Computed values

| formula | symmetry | case | measured | method | remark | result |
|---|---|---|---|---|---|---|
| rhombohedral CdCoC2O6 | R-3 | neutral oxygen-site vacancy (V_{O}), simulation box of 40 atoms | - | HSEsol | - | calculated largest Eg near the Fermi energy 3.719 eV; calculated E_LUMO − E_HOMO 3.719 eV; net spin magnetic moment per cell 12 μ_B; max. atomic spin moment ms 2.721 μ_B |
| AsSBr | P21/m | Zn substituting for As, 1 in 8 | undoped AsSBr (phase not stated): band gap = 2.5 eV (temperature dependence of conductivity) | rVV10 | - | calculated largest Eg near the Fermi energy 1.320 eV; calculated E_LUMO − E_HOMO 0.000 eV |
| tetragonal lanthanum vanadate | I4_1/amd | antimony-on-vanadium substitution (Sb_{V}), 1 of 6 replaced | undoped LaVO4 (monoclinic monazite, P21/c): band gap = 3.5 eV (powder) | vdW-DF3-opt1 | - | calculated largest Eg near the Fermi energy 3.178 eV; calculated E_LUMO − E_HOMO 3.178 eV |
| Ag2WSe4 | - | sheet | - | DFT (PBEsol) | - | calculated largest Eg near the Fermi energy 1.162 eV; calculated E_LUMO − E_HOMO 1.162 eV |
| monoclinic Rb2ZrCl4Br2 | C2/m | indium-on-zirconium substitution (In_{Zr}), 1 of 4 replaced | undoped Rb2ZrCl4Br2 (alloy, Fm-3m): optical gap = 3.78 eV (optical band gap) | MS-B86bl | - | calculated largest Eg near the Fermi energy 3.426 eV; calculated E_LUMO − E_HOMO 0.000 eV |
| hexagonal GST-147 | P-3m1 | - | GeSb4Te7 (amorphous): optical gap = 0.5 eV (film, optical transmission) | hybrid DFT (HSE06) | - | calculated largest Eg near the Fermi energy 0.456 eV; calculated E_LUMO − E_HOMO 0.456 eV |
| tetragonal AlTiTaO6 | P4_2nm | neutral aluminum-site vacancy (V_{Al}), simulation box of 36 atoms | - | M11 | doubtful: the moment doesn't fit the electron count, so bands are partly filled on this k-mesh | calculated largest Eg near the Fermi energy 3.841 eV; calculated E_LUMO − E_HOMO 0.000 eV; net spin magnetic moment per cell 2 μ_B; max. atomic spin moment ms 0.645 μ_B |
| orthorhombic SrB4O7 (strontium tetraborate) | Pmn2_1 | - | optical gap = 10.33 eV (orthorhombic Pmn21, optical absorption edge) | WC | - | calculated largest Eg near the Fermi energy 7.194 eV; calculated E_LUMO − E_HOMO 7.194 eV |
| Ga4Al3P2As5 | R3m | Si substituting for Ga (site 3 of 4), 1 in 12 | - | hybrid DFT (HSE06) | - | calculated largest Eg near the Fermi energy 1.659 eV; calculated E_LUMO − E_HOMO 0.000 eV |
| tetragonal Mg2SnSiP4 | I-4 | - | - | GW (G0W0 from r²SCAN) | - | calculated largest Eg near the Fermi energy 2.226 eV; calculated E_LUMO − E_HOMO 2.226 eV |
| LiInW2O8 | C2/c | - | - | r²SCAN+SOC | - | calculated largest Eg near the Fermi energy 3.665 eV; calculated E_LUMO − E_HOMO 3.665 eV |
| orthorhombic Ba2SiS4 (barium thiosilicate) | Ama2 | neutral barium-site vacancy (V_{Ba}) (11-fold site), simulation box of 28 atoms | - | hybrid DFT (HSE06) | - | calculated largest Eg near the Fermi energy 2.750 eV; calculated E_LUMO − E_HOMO 1.109 eV; net spin magnetic moment per cell 2 μ_B; max. atomic spin moment ms 0.377 μ_B |
| Ti2Ni-type Hf2Pt | - | - | - | hybrid DFT (HSE06) | - | calculated largest Eg near the Fermi energy 0.394 eV; calculated E_LUMO − E_HOMO 0.394 eV |
| Mg4AlNbO8 | F-43m | neutral Nb vacancy, 56-atom cell | - | rev-vdW-DF2 | - | calculated largest Eg near the Fermi energy 3.333 eV; calculated E_LUMO − E_HOMO 0.000 eV |
| InGa3Al4Se8 | P3m1 | - | - | DD-RSH-CAM | - | calculated largest Eg near the Fermi energy 1.837 eV; calculated E_LUMO − E_HOMO 1.837 eV |
| rhombohedral GeSi11 | R3 | tin-on-germanium substitution (Sn_{Ge}), 1 of 4 replaced | - | RS-DDH | - | calculated largest Eg near the Fermi energy 0.830 eV; calculated E_LUMO − E_HOMO 0.830 eV |
| Ba2AlTaO6 | Fm-3m | Nb substituting for Ta, 1 in 4 | - | DFT (PBEsol) | - | calculated largest Eg near the Fermi energy 3.319 eV; calculated E_LUMO − E_HOMO 3.319 eV |
| trigonal InGa3TeS3 | P3m1 | - | - | r²SCAN+D3(BJ) | - | calculated largest Eg near the Fermi energy 0.728 eV; calculated E_LUMO − E_HOMO 0.728 eV |
| Ba2BO3Br | P-3m1 | - | - | hybrid DFT (HSE06) | - | calculated largest Eg near the Fermi energy 4.919 eV; calculated E_LUMO − E_HOMO 4.919 eV |
| orthorhombic PdF4 (palladium tetrafluoride) | Fdd2 | oxygen-on-fluorine substitution (O_{F}) (1-fold site), 12.5% O substitution | - | HLE17 | - | calculated largest Eg near the Fermi energy 0.506 eV; calculated E_LUMO − E_HOMO 0.506 eV |
| tetragonal Zr3SiO8 | I-42m | neutral zirconium-site vacancy (V_{Zr}) (4-fold site), simulation box of 24 atoms | - | OFR2 | - | calculated largest Eg near the Fermi energy 2.928 eV; calculated E_LUMO − E_HOMO 0.526 eV |
| Bi2Se2Te | - | two-dimensional (2D) nanosheet | - | hybrid DFT (HSE06) | - | calculated largest Eg near the Fermi energy 1.387 eV; calculated E_LUMO − E_HOMO 1.387 eV |
| rhombohedral Mg2HfSnO6 | R3 | - | - | r²SCAN+rVV10 | - | calculated largest Eg near the Fermi energy 4.674 eV; calculated E_LUMO − E_HOMO 4.674 eV |
| rhombohedral TlGaF6 | R-3 | aluminum-on-gallium substitution (Al_{Ga}), 1 of 4 replaced | - | hybrid DFT (HSE06) | - | calculated largest Eg near the Fermi energy 5.005 eV; calculated E_LUMO − E_HOMO 5.005 eV |
| alpha-PbO2-type germanium dioxide | - | ruthenium-on-germanium substitution (Ru_{Ge}), 1 of 8 replaced | undoped GeO2 (rutile, P42/mnm): band gap = 4.68 eV | hybrid DFT (HSE06) | - | calculated largest Eg near the Fermi energy 1.998 eV; calculated E_LUMO − E_HOMO 1.998 eV; net spin magnetic moment per cell 2 μ_B; max. atomic spin moment ms 1.303 μ_B |
| orthorhombic ZnTeMoO6 | P2_12_12 | tungsten-on-molybdenum substitution (W_{Mo}), 1 of 4 replaced | - | HSE06+D3(BJ) | - | calculated largest Eg near the Fermi energy 4.159 eV; calculated E_LUMO − E_HOMO 4.159 eV |
| chalcopyrite zinc tin antimonide | - | - | band gap = 0.4 eV (chalcopyrite, 298 K) | hybrid DFT (HSE06) | - | calculated largest Eg near the Fermi energy 0.544 eV; calculated E_LUMO − E_HOMO 0.544 eV |
| karrooite (magnesium dititanate) | - | gallium-on-magnesium substitution (Ga_{Mg}), 1 of 6 replaced | undoped MgTi2O5 (pseudobrookite, Cmcm): band gap = 3.4 eV | LC-ωPBE | doubtful: a hybrid seldom loses a moment, so this one has probably kept a false state from its start | calculated largest Eg near the Fermi energy 7.464 eV; calculated E_LUMO − E_HOMO 0.000 eV; net spin magnetic moment per cell 0.000 μ_B; max. atomic spin moment ms 0.000 μ_B |
| Pb4S3Se | P-1 | - | - | DD-PBE0 | - | calculated largest Eg near the Fermi energy 0.682 eV; calculated E_LUMO − E_HOMO 0.682 eV |
| orthorhombic GaF3 (gallium fluoride) | Cmcm | neutral fluorine-site vacancy (V_{F}) (site 4 of 4), simulation box of 24 atoms | undoped GaF3 (R-3c): band gap = 9.8 eV | DFT (PBEsol) | - | calculated largest Eg near the Fermi energy 3.598 eV; calculated E_LUMO − E_HOMO 0.000 eV |
| KBiSSe | R3m | neutral Se vacancy, 28-atom cell | - | hybrid DFT (HSE06) | - | calculated largest Eg near the Fermi energy 1.620 eV; calculated E_LUMO − E_HOMO 1.620 eV |
| In3GaSe3S | - | Zn substituting for Ga in a sheet, 1 in 4 | - | HISS | - | calculated largest Eg near the Fermi energy 1.485 eV; calculated E_LUMO − E_HOMO 1.032 eV; net spin magnetic moment per cell 1 μ_B; max. atomic spin moment ms 0.163 μ_B |